SnSb2Te4 (R-3m): theory against experiment

Bulk modulus
- calculated, r²SCAN+rVV10: 33 GPa
- calculated, r2SCAN: 23 GPa
- lab: 31.6 GPa (300 K, high-pressure powder XRD)

Lattice constant c
- calculated, rVV10: 41.89 Å
- calculated, rev-vdW-DF2: 41.5 Å
- calculated, r²SCAN+rVV10: 42.08 Å
- lab: 41.546 Å (trigonal, XRD)

Volume
- calculated, HSE06+D3: 30.41 Å³/atom
- calculated, r²SCAN+rVV10: 32.61 Å³/atom
- calculated, optB86b-vdW: 32.35 Å³/atom
- calculated, rVV10: 34.07 Å³/atom
- calculated, vdW-DF-cx: 31.75 Å³/atom
- calculated, PBE: 33.9 Å³/atom
- calculated, HSE06: 33.08 Å³/atom
- calculated, LDA: 31.14 Å³/atom
- calculated, optB88-vdW: 34.65 Å³/atom
- calculated, BEEF-vdW: 34.78 Å³/atom
- calculated, vdW-DF3-opt2: 32.3 Å³/atom
- calculated, rev-vdW-DF2: 32.62 Å³/atom
- calculated, r2SCAN: 33.65 Å³/atom
- lab: 31.94 Å³/atom (diffraction)

Lattice thermal conductivity at 300 K
- calculated, Boltzmann equation in r²SCAN+rVV10: 1.19 W/(m K)
- lab: 0.56 W/(m K) (thermal conductivity, 320 K, less the electrons' part)

Lattice constant a
- calculated, r²SCAN+rVV10: 4.337 Å
- calculated, rVV10: 4.437 Å
- calculated, rev-vdW-DF2: 4.367 Å
- lab: 4.296 Å (powder X-ray diffraction at room temperature)

Formation energy
- calculated, optB86b-vdW: -0.172 eV/atom
- calculated, LDA: -0.17 eV/atom
- calculated, rVV10: -0.175 eV/atom
- calculated, HSE06+D3: -0.18 eV/atom
- calculated, r²SCAN+rVV10: -0.176 eV/atom
- calculated, vdW-DF-cx: -0.162 eV/atom
- calculated, r2SCAN: -0.168 eV/atom
- calculated, optB88-vdW: -0.179 eV/atom
- calculated, PBE: -0.174 eV/atom
- calculated, HSE06: -0.165 eV/atom
- calculated, rev-vdW-DF2: -0.178 eV/atom
- calculated, vdW-DF3-opt2: -0.17 eV/atom
- lab: -143.6 kJ/mol, or -0.2126 eV/atom (formation enthalpy, powder, 298 K, EMF of concentration cells)

Density
- calculated, r²SCAN+rVV10: 6.37 g/cm³
- calculated, vdW-DF-cx: 6.52 g/cm³
- calculated, optB86b-vdW: 6.37 g/cm³
- calculated, r2SCAN: 6.15 g/cm³
- calculated, HSE06+D3: 6.81 g/cm³
- calculated, rev-vdW-DF2: 6.343 g/cm³
- calculated, rVV10: 6.079 g/cm³
- calculated, PBE: 6.11 g/cm³
- calculated, HSE06: 6.26 g/cm³
- calculated, vdW-DF3-opt2: 6.39 g/cm³
- lab: 6.493 g/cm³ (trigonal, calculated from lattice parameters)

Highest zone-center phonon (calculated without LO-TO splitting)
- calculated, BEEF-vdW: 156.2 cm⁻¹
- calculated, LDA: 165.4 cm⁻¹
- calculated, rVV10: 153 cm⁻¹
- calculated, r²SCAN+rVV10: 166.2 cm⁻¹
- lab: 162.4 cm⁻¹ (rhombohedral septuple-layer, single crystal, 300 K, Raman)
- lab: 160.9 cm⁻¹ (Raman scattering)